Calculated properties

| Crystal | Space group | Theory | Formation energy [eV/atom] | lab value |
|---|---|---|---|---|
| perovskite CeO3Sr | - | r²SCAN | -3.43 | formation enthalpy -1687 kJ/mol, or -3.497 eV/atom (298.15 K, solution calorimetry in HCl + KI) |
| B2Bi2O7Zn | Pba2, orthorhombic | HSE06 | -1.82 | - |
| WC-type HfS | - | r²SCAN | -1.69 | - |
| BeSe2Zn | I-42d, tetragonal | r²SCAN | -0.89 | - |
| Ba4Bi3O12Pb | C2/m, monoclinic | r²SCAN | -1.97 | - |
| AuHgMg4 | Pmc21, orthorhombic | r²SCAN | -0.37 | - |
| Ni4ScZn8 | I4/mmm, tetragonal | r²SCAN | -0.29 | - |
| KMnO4P | P-1, triclinic | r2SCAN+U | -2.49 | - |
| Al3RhSc4 | Im-3m, cubic | r²SCAN | -0.61 | - |
| Rb2Sb3Te6 | C2/m, monoclinic | r2SCAN+rVV10 | -0.44 | - |
| In2O4Sr | P63, hexagonal | r2SCANh | -2.01 | - |
| CaHgP4Si2 | I-4, tetragonal | r2SCANh | -0.40 | - |
| ZB InP | - | r2SCAN+rVV10 | -0.35 | formation enthalpy -88.7 kJ/mol (298 K) |
| La3Mg7Tl4 | C2/m | r²SCAN | -0.34 | - |
| PdSeY2 | Cmcm, orthorhombic | r2SCAN+rVV10 | -1.47 | - |
| Gd2CI | P63/mmc | r²SCAN | -0.90 | - |
| chalcopyrite CdP2Sn | - | r2SCANh | -0.19 | formation enthalpy -89.8 kJ/mol |
| AsMg3N | Pnma, orthorhombic | r²SCAN | -0.89 | - |
| Bi2CaTe4 | R-3m, rhombohedral | rev-vdW-DF2 | -0.62 | - |
| O6PdV2 | C2/c, monoclinic | r2SCAN+U | -1.91 | - |
| AsBiGa2 | I-42d, tetragonal | HSE06+D3 | -0.17 | - |
| chalcopyrite AlCuS2 | - | r2SCANh | -1.02 | - |
| lithium niobate-type GeO3Zn | - | HSE06 | -1.57 | - |
| Ru3SiV2 | P-3m1, trigonal | r²SCAN | -0.53 | - |